Simulation summary

HSE06@PBE run on silver hydrogen difluoride(11-20) (space group R-3m), 5.5 Å thick layer finished: calculated lowest direct bandgap = 4.046 eV
HSE03 run on CsRbFCl (space group P4mm) finished: calculated lowest direct bandgap = 5.965 eV
DFT-LDA run on ordered In0.5Ga0.5N(010) (space group Pmc2_1), 17.5 Å thick layer finished: calculated lowest direct bandgap = 0.536 eV; vs measured: In0.5Ga0.5N (alloy, wurtzite, P63mc): band gap = 1.75 eV (film, 295 K, optical absorption)
HSE06@PBE run on SnSSe (space group C2/m), 2D sheet, thickness of 3 layers finished: calculated lowest direct bandgap = 1.688 eV
PBE0@PBE run on Zn3SO2(110) (space group Cmc2_1), 10.4 Å thick layer finished: calculated lowest direct bandgap = 3.836 eV
HSE run on NaSi2 (space group P4132), (001) surface, 6.4 Å film finished: calculated lowest direct bandgap = 0.597 eV
HSE run on Al2AsSb (space group P3m1), (11-20) surface, 6.3 Å film finished: calculated lowest direct bandgap = 1.601 eV
PBE0@PBE run on molybdic anhydride-II, 2D sheet, thickness of 3 layers finished: calculated lowest direct bandgap = 4.899 eV; vs measured: MoO3 (orthorhombic alpha-MoO3, Pnma): smallest direct gap = 3.2 eV (nanostructure, diffuse reflectance spectroscopy)
GGA-PBE run on muriate of potash, (110) slab, t ≈ 8 Å, outermost K atoms replaced with Rb finished: calculated lowest direct bandgap = 4.118 eV
HSE06@PBE run on rutile tin(IV) oxide(100) (space group P4_2/mnm), 9.5 Å thick layer finished: calculated lowest direct bandgap = 3.126 eV; vs measured: bulk SnO2 (rutile, P42/mnm): band gap = 3.5 eV
optB86b-vdW run on Mg2SnS3(10-10) (space group P-3m1), 9.8 Å thick layer finished: calculated lowest direct bandgap = 0.951 eV
HSE06@PBE run on ordered Ga0.5Al0.5Sb(010) (space group Cm), 6.6 Å thick layer finished: calculated lowest direct bandgap = 0.879 eV
HSE run on NaBiSeTe(11-20) (space group R3m), 8.7 Å thick layer finished: calculated lowest direct bandgap = 2.102 eV
r²SCAN run on cadmium(II) selenide, (110) slab, with a thickness of about 8 Å finished: calculated lowest direct bandgap = 0.369 eV
PBE+D3(BJ) run on ordered In0.8Ga0.2Sb(11-20) (space group R3m), 7.0 Å thick layer finished: calculated lowest direct bandgap = 0.620 eV; vs measured: bulk In0.8Ga0.2Sb (alloy, F-43m): band gap = 0.23 eV (polycrystal, 300 K, electrical and optical)
SCAN run on ordered Sc0.75Al0.25N(11-20) (space group R-3m), 7.8 Å thick layer finished: calculated lowest direct bandgap = 0.570 eV
GGA-PBE run on Li2FCl (space group P3m1) finished: calculated lowest direct bandgap = 5.235 eV
HSE06@PBE run on SnGeO4 (space group I-4m2), (100) surface, 3.9 Å film finished: calculated lowest direct bandgap = 4.164 eV
r²SCAN+D3(BJ) run on WSSe (space group P-3m1) finished: calculated lowest direct bandgap = 1.766 eV; vs measured: WSSe (alloy, P63/mmc): optical gap = 1.77 eV (1 layer, micro-photoluminescence peak)
PBE0@PBE run on In2GaN3(100) (space group Cmc2_1), 10.4 Å thick layer finished: calculated lowest direct bandgap = 1.927 eV
PBE0@PBE run on ordered In0.5Al0.5N (space group P3m1) finished: calculated lowest direct bandgap = 2.788 eV; vs measured: In0.5Al0.5N (alloy, wurtzite, P63mc): optical gap = 2.56 eV (film, sputtered on sapphire, degenerate n-type 10^20-10^21 cm-3, Burstein-Moss shifted)
HSEsol run on Al6C3SeS2(10-10) (space group P31m), 10.4 Å thick layer finished: calculated lowest direct bandgap = 2.321 eV
GGA-PBE run on 2H-carborundum(10-10) (space group P6_3mc), d_slab = 5.4 Å, hydrogen termination finished: calculated lowest direct bandgap = 3.484 eV; vs measured: bulk SiC (3C, F-43m): smallest direct gap = 5.8 eV (X5v-X1c critical point transition, assigned with band calculation, reflectivity)
HSE06@PBE run on corundum-type In2O3 (space group R-3c) finished: calculated lowest direct bandgap = 2.405 eV; vs measured: In2O3 (bixbyite, Ia-3): band gap = 2.9 eV (direct)
r²SCAN run on In5N4As(100) (space group Imm2), 3.7 Å thick layer finished: calculated lowest direct bandgap = 1.692 eV
AM05 run on MgZnSe2 (space group P63mc), (10-10) surface, 7.2 Å film finished: calculated lowest direct bandgap = 2.057 eV
DFT-LDA run on PbCdTe2 (space group R-3m), (11-20) surface, 4.4 Å film finished: calculated lowest direct bandgap = 1.344 eV
optB86b-vdW run on 1T-hafnium(IV) sulfide, 2D sheet, thickness of 2 layers finished: calculated lowest direct bandgap = 2.005 eV
GGA-PBE run on ScAlN2, (11-20) film, about 9 Å thick ({110} on the underlying cubic axes), with B for the outermost Al finished: calculated lowest direct bandgap = 1.122 eV
GGA-PBEsol run on stishovite (silicon(IV) oxide), (001) surface, 6.7 Å thick layer finished: calculated lowest direct bandgap = 2.376 eV; vs measured: bulk SiO2 (P42/mnm): optical gap = 8.75 eV (single crystal, 290 K, optical absorption threshold)
HSE06@PBE run on SnHfO4(100) (space group Cmmm), 6.8 Å thick layer finished: calculated lowest direct bandgap = 3.496 eV
HSE run on ordered W0.75Mo0.25S1.5Se0.5 (space group Cm) finished: calculated lowest direct bandgap = 2.073 eV